First-principles data

When rhombohedral LiMg₂IO₆ (R3) is calculated with GGA-PBE, the cell volume per atom is 11.2 Å³ per atom.
When triclinic RbAu₂IBr₆ (P1) is calculated with HSE, the calculated minimum direct energy gap is 1.61 eV.
We ran r2SCANh on orthorhombic Lu₂MgTiO₆ (lutetium magnesium titanium oxide) (Ibca) and found that its ΔHf is -3.50 eV per atom.
When orthorhombic SmCrO₃ (samarium chromium oxide) (Imma) is calculated with GGA-PBE (remark: 4f levels left out), the calculated E_gap is 1.37 eV.
We ran r²SCAN on rhombohedral Ta₃WC₃ (tantalum tungsten carbide) (R3m) and found that its crystal density is 15.07 g/cc, its E_compound − E_competing phases is 39 meV atom⁻¹, its energy of cohesion is 8.36 eV per atom and its Fermi-level density of states is 0.27 per eV per atom.
We ran r²SCAN on hexagonal intermetallic LaCo₃ (P6₃/mmc) and found that its crystal density is 7.23 g/cc, its energy of cohesion is 4.56 eV per atom and its Fermi-level density of states is 0.75 per eV per atom.
We ran r²SCAN on CeYCo6B4 (P6/mmm) and found that its magnetization M is 0.05 μ_B/atom.
When orthorhombic CsMnPd₃As₂ (cesium manganese palladium arsenide) (Pnma) is calculated with r2SCAN+rVV10, the largest atomic magnetic moment is 3.99 Bohr magnetons, the μ0M is 0.00 T, the absolute DOS spin polarization at EF is 0.0 % and the FM stabilisation energy against the most favourable competing order is -16 meV per magnetic atom.
We ran r2SCAN linear response on FeCrO3 (R-3) (transition: Curie) and found that its θCW (linear response) is -511 K, its spin-wave bandwidth (linear response) is 118 meV and its Dsw (linear response) is 639 meV Å².
When tetragonal intermetallic Ag₂TiIn (I4/mmm) is calculated with r²SCAN, the bulk modulus B0 is 103 GPa.
When Mn3FeSb4 (P-3m1) is calculated with r²SCAN, the magnetization M is 1.75 μ_B/atom.
When monoclinic La₂Mn₂Si₂C (C2/m) is calculated with GGA-PBE, the magnetization M is 0.00 μ_B/atom.
When hexagonal ZrNi₂Se (zirconium nickel selenide) (P6₃/mmc) is calculated with GGA-PBE, the ΔHf is -0.51 eV per atom.
When cubic BaFeO₃ is calculated with GGA-PBE, the largest atomic magnetic moment is 2.83 Bohr magnetons, the μ0M is 0.69 T, the absolute DOS spin polarization at EF is 14 % and the FM stabilisation energy against the most favourable competing order is 44 meV per magnetic atom. In the lab, BaFeO3 (Pm-3m) shows a saturation moment per atom of 0.7 μB (cubic perovskite, powder, in a saturating field, magnetisation).
When cubic Sr₃CTe (Pm-3m) is calculated with r2SCAN+rVV10, the magnetization M is 0.00 μ_B/atom.
We ran r²SCAN on erlichmanite (OsS₂) and found that its magnetization M is 0.00 μ_B/atom.
We ran GGA-PBE on triclinic Sr₂B₆O₁₁ (P1) and found that its crystal density is 3.12 g/cc, its E_compound − E_competing phases is 10 meV atom⁻¹ and its energy of cohesion is 6.58 eV per atom.
When rocksalt PbSe (Fm-3m) is calculated with r2SCAN+rVV10, the ΔHf is -0.67 eV per atom. When it is measured, the formation enthalpy is -102.9 kJ/mol (298 K).
We ran r²SCAN on tetragonal intermetallic KCaBi (P4/nmm) and found that its ion-clamped dielectric constant (r²SCAN) is 6.15.
When hexagonal LiSnCl₃ (lithium tin chloride) (P6₃) is calculated with r2SCAN+rVV10, the magnetization M is 0.00 μ_B/atom.
When cubic intermetallic YMgTl (F-43m) is calculated with r²SCAN, the crystal density is 6.14 g/cc, the E_compound − E_competing phases is 137 meV atom⁻¹ and the energy of cohesion is 2.95 eV per atom.
When tetragonal KPbAlO₄ (potassium lead aluminum oxide) (I-4) is calculated with GGA-PBE, the magnetization M is 0.00 μ_B/atom.
When trigonal SnSe (tin selenide) (P3m1) is calculated with r2SCAN+rVV10, the crystal density is 5.38 g/cc, the E_compound − E_competing phases is 94 meV atom⁻¹ and the energy of cohesion is 3.47 eV per atom. Experiment gives SnSe (Pnma) a cohesive energy of 619 kJ/mol (heats of formation). Experiment gives SnSe (orthorhombic distorted rock salt, Pnma) a density of 6.18 g/cm³ (300 K).
When KLuCdF6 (P-3) is calculated with r²SCAN, the crystal density is 6.01 g/cc and the energy of cohesion is 4.73 eV per atom.
We ran r2SCAN+rVV10 on tetragonal Sr₂FeO₃Cl (P4/nmm) and found that its cell volume per atom is 15.5 Å³ per atom. In experiments on Sr2FeO3Cl (P4/nmm), the volume is 15.72 Å³/atom (diffraction).
When Ac2NCl3 (Ibam) is calculated with r2SCAN+rVV10, the calculated minimum direct energy gap is 3.59 eV.
We ran vdW-DF-cx on rhombohedral Ca₃S₂Br₂ (R-3m) and found that its magnetization M is 0.00 μ_B/atom.
When rhombohedral intermetallic NdPt₂Al (R-3m) is calculated with GGA-PBE, the crystal density is 12.33 g/cc, the E_compound − E_competing phases is -8 meV atom⁻¹ and the Fermi-level density of states is 0.35 per eV per atom.
When V2Si (I4/mcm) is calculated with GGA-PBE, the cell volume per atom is 13.3 Å³ per atom.
When monoclinic Na₂CoF₆ (sodium cobalt fluoride) (P2₁/c) is calculated with r2SCAN+U, the energy required to liberate one F₂ molecule is 1.37 eV per molecule and the relative mass loss Δm/m0 for the first F₂ release step is 8.7 %.
We ran r2SCAN+U on tetragonal Mn₃Fe₂O₂F₈ (P4₂/mnm) and found that its cell volume per atom is 12.2 Å³ per atom.
When Ti2VO5 (C2/c) is calculated with r2SCAN+U, the magnetization M is 0.00 μ_B/atom.